Computed values

| formula | symmetry | system | method | remark | result | lab value |
|---|---|---|---|---|---|---|
| MnSe (manganese(II) selenide) | Fm-3m | (001)-oriented surface, 7.7 Å film | DFT-LDA | - | surface energy γ 0.61 J m⁻² | - |
| AuCuSn2 | Pnnm | (001) surface, 4.3 Å film | GGA-PBEsol | - | DOS within ~0.2 eV of E$_{F}$ 0.559 states/eV per atom | - |
| In$_{2}$PAs | Pmn2$_{1}$ | - | GGA-PBE | - | average volume per atom 27.8 Å^3/atom | - |
| Rb$_{3}$Mn$_{2}$Cl$_{7}$ | I4/mmm | oxygen replacing chlorine (site 3 of 3), 7.14% O | GGA-PBE | - | total spin magnetic moment of the cell 19 Bohr magnetons | - |
| GeSi$_{2}$C$_{2}$Sn | P3m1 | - | GGA-PBE | - | DOS within ~0.4 eV of E$_{F}$ 0.118 states/eV per atom | - |
| InGaPAs | I2$_{1}$2$_{1}$2$_{1}$ | - | GGA-PBE | - | transverse acoustic velocity v$_{T}$ in polycrystalline form 2.711 km/s; Debye temperature from elastic wave velocities 306.9 K | - |
| CdSnSb$_{2}$ | R3m | neutral antimony monovacancy (next to 1 Cd and 3 Sn), 28-atom cell, from the pure elements | GGA-PBEsol | - | formation enthalpy 1.31 eV | - |
| TiMo$_{3}$CN$_{3}$ | P3m1 | phosphorus replacing carbon, 1 in 4 | SCAN | doubtful: it includes the strain energy of another functional's geometry | energy of substitution 0.99 eV | - |
| Sc2InGaAl4O12 | P1 | - | GGA-PBEsol | - | mean In–neighbor distance (6 nearest neighbors) 2.164 angstrom | - |
| Mg$_{2}$Zn$_{3}$O$_{5}$ | Imm2 | - | WC | - | calculated largest E$_{g}$ near the Fermi energy 1.523 eV; calculated E$_{gap}$ (HOMO-LUMO) 1.523 eV | Zn0.6Mg0.4O (alloy, wurtzite, P63mc): optical gap 4.35 eV (film, 298 K, approximate, excitonic absorption edge, barrier layers, optical transmittance) |
| BAlN$_{2}$ | P3m1 | - | PBE+D4 | - | average volume per atom 8.3 Å^3/atom | - |
| HfTi2NiSi4 | Pm | - | MS2 | doubtful: it includes the strain energy of another functional's geometry | enthalpy of formation -0.42 eV atom⁻¹ | - |
| AuSb$_{2}$GaTe$_{5}$ | P3m1 | neutral tellurium monovacancy (site 4 of 5), 36-atom cell | rVV10 | - | DOS within ~0.4 eV of E$_{F}$ 0.480 states/eV per atom | - |
| Ge$_{3}$Si$_{3}$N$_{8}$ | R-3m | neutral germanium-on-silicon antisite defect (6-fold site), 28-atom cell | DFT-LDA | - | calculated largest E$_{g}$ near the Fermi energy 1.438 eV; calculated E$_{gap}$ (HOMO-LUMO) 1.438 eV | - |
| Rb$_{2}$PdC$_{2}$ | P-3m1 | - | GGA-PBEsol | - | average volume per atom 25.8 Å^3/atom | volume 26.30 Å³/atom (diffraction) |
| ZrSiC$_{2}$(11-20) surface | P6$_{3}$mc | 6.6 Å film | GGA-PBE | - | ionisation energy 3.49 eV | - |
| In$_{5}$P$_{4}$As | Cm | neutral phosphorus monovacancy (site 2 of 4), 30-atom cell, from the pure elements | GGA-PBEsol | - | formation enthalpy 2.56 eV | - |
| Mg3Au | P63/mmc | (0001) surface, 17.2 Å film | LDA+SOC | - | DOS within ~0.2 eV of E$_{F}$ 0.348 states/eV per atom | - |
| Ga$_{3}$AlAs$_{2}$Bi$_{2}$ | P3m1 | neutral gallium-on-aluminum antisite defect, 32-atom cell | GGA-PBE | - | average outward relaxation of the first-neighbor shell around the defect 0.017 angstrom; largest atomic shift in the host crystal 0.020 angstrom | - |
| MoB2 | P63/mmc | C substituting for B (site 2 of 3), 12.5% C | GGA-PBE | - | DOS within ~0.4 eV of E$_{F}$ 0.420 states/eV per atom | - |
| Sc$_{3}$Al$_{2}$GaN$_{6}$ | R3 | neutral scandium monovacancy, 24-atom cell | AM05 | - | calculated largest E$_{g}$ near the Fermi energy 1.780 eV; calculated E$_{gap}$ (HOMO-LUMO) 0.199 eV | - |
| Li$_{2}$ReCl$_{6}$ | R-3 | free-standing 2D crystal, 2 layers | HSE06@PBE | - | highest spin moment of any atom 2.203 Bohr magnetons | - |
| CdBrCl | Cm | - | DFT-LDA | - | highest zone-center phonon frequency of the computed cell 231.0 1/cm; alloy formation enthalpy from the R-3m parent compounds CdCl$_{2}$ and CdBr$_{2}$ 3.969 meV per atom | - |
| RbNiCl3 | P63/mmc | - | r²SCAN | not the ground state | cell length a 6.969 angstrom; c lattice constant 5.884 angstrom | a = 6.955, c = 5.906 Å (diffraction) |
| GeSe (germanium monoselenide) | Pnma | neutral germanium monovacancy, under +2% of biaxial strain in the (100) plane, 32-atom cell, Se-rich | SCAN | doubtful: it includes the strain energy of another functional's geometry | formation enthalpy 1.38 eV | - |
| ZrTiSi$_{4}$ | Amm2 | - | SevenNet-l3i5 (machine-learned potential) | - | average volume per atom 15.5 Å^3/atom | - |
| CrMnAs$_{2}$ | Pmc2$_{1}$ | - | GGA-PBEsol | - | average volume per atom 13.8 Å^3/atom | - |
| C15 SrPd$_{2}$ | - | neutral palladium monovacancy, 24-atom cell, Pd-rich | GGA-PBEsol | - | formation enthalpy 1.85 eV | - |
| ZnAl$_{2}$ | P-3m1 | - | PBE+D3 | - | DOS within ~0.4 eV of E$_{F}$ 0.378 states/eV per atom | - |
| Pb$_{4}$Al$_{2}$TaNbO$_{12}$ | I4/mmm | - | DFT-LDA | doubtful: it includes the strain energy of another functional's geometry | alloy formation enthalpy from the P4/mmm parent compounds Pb$_{2}$AlTaO$_{6}$ and Pb$_{2}$AlNbO$_{6}$ 0.108 meV per atom | - |
| BaMg$_{2}$P$_{2}$ | P-3m1 | rubidium replacing barium, 25% Rb | r²SCAN | - | cell length a 4.338 angstrom; c lattice constant 7.736 angstrom; average distance from the impurity site to the 6 nearest atoms 3.356 angstrom; volume change per atom 0.772 % | - |
| K$_{2}$PtF$_{6}$ (potassium hexafluoroplatinate(IV)) | P-3 | neutral hydrogen at an interstitial site, 27-atom cell | WC | - | total spin magnetic moment of the cell 1 Bohr magnetons; highest spin moment of any atom 0.645 Bohr magnetons | - |